- Au₄AgCuAl₂ [R3̄m]: r²SCAN electronic DOS in a window of about ±0.2 eV centered on the Fermi energy 0.247 states/eV per atom
- FePdNi [C2/m]: mBEEF formation energy from the elements -0.14 eV per atom
- Ga₅Al₃Se₇S [P3m1]: DFT-LDA electron band mass 0.22 m0
- Cr2Fe [Cmcm]: LDA (VWN) net spin moment 0.52 Bohr magnetons per atom
- Nb₅MoSi₂ [P4̄m2]: PET-OMat-S (machine-learned potential) elastic constant C44 70.27 GPa, VRH Poisson's ratio 0.316, polycrystalline longitudinal elastic wave velocity vl 5.986 km s⁻¹, S-wave velocity of the polycrystalline material 3.107 km s⁻¹, elastic Debye temperature θD 406.9 K
- MgCo₂Pb [P4/mmm]: mBEEF volume 14.5 A^3/atom
- C₂H₆Cl₅SeTa [Cmc2₁], at p = 2 GPa: rVV10 calculated Eg^dir 1.996 eV
- Co₂Pt [Cmcm], FM configuration: WC volume 12.2 A^3/atom
- Mn₂FeCoC₄ [I4̄], uniaxial [001] strain of -2.4%: GGA-PBEsol net spin moment 0.13 Bohr magnetons per atom
- K₂PdSe₂ [Cmc2₁], keeping the K₂PdS₂ lattice: r²SCAN mean NN distance 2.734 Å, mean Se-site bond distance (CN = 2) 2.457 Å
- Ca2SnO4 [Pbam], +1.5% biaxial strain in the (010) plane: r²SCAN elastic strain energy 3.892 meV per atom, ⟨σ∥⟩ (tension positive) 3.301 GPa
- Nb₂W₂CN₂ [C2], ordered Imm2 structure: optB88-vdW calculated electronic band gap 0.00 eV
- RbScHf2O6 [P4/mmm]: MACE-MPA-0 (machine-learned potential) formation energy from the elements -3.17 eV per atom
- rock-salt PuSb, +2.25% isotropic strain within the (001) plane: HSE electronic DOS in a window of about ±0.2 eV centered on the Fermi energy 0.162 states/eV per atom, spin polarisation of the electronic states near the Fermi level 60.33 %, largest single-site spin moment (m_max) 4.833 μ_B; vs measured: unstrained PuSb (Fm-3m): ordered moment = 0.75 μB (single crystal, for Pu, neutron diffraction)
- monoclinic CoGe: rVV10 calculated electronic band gap 0.00 eV; vs measured: CoGe (P213): band gap = 0 eV (metallic, no gap)
- AlB3N4 [Imm2]: rev-vdW-DF2 electron band mass 0.65 m0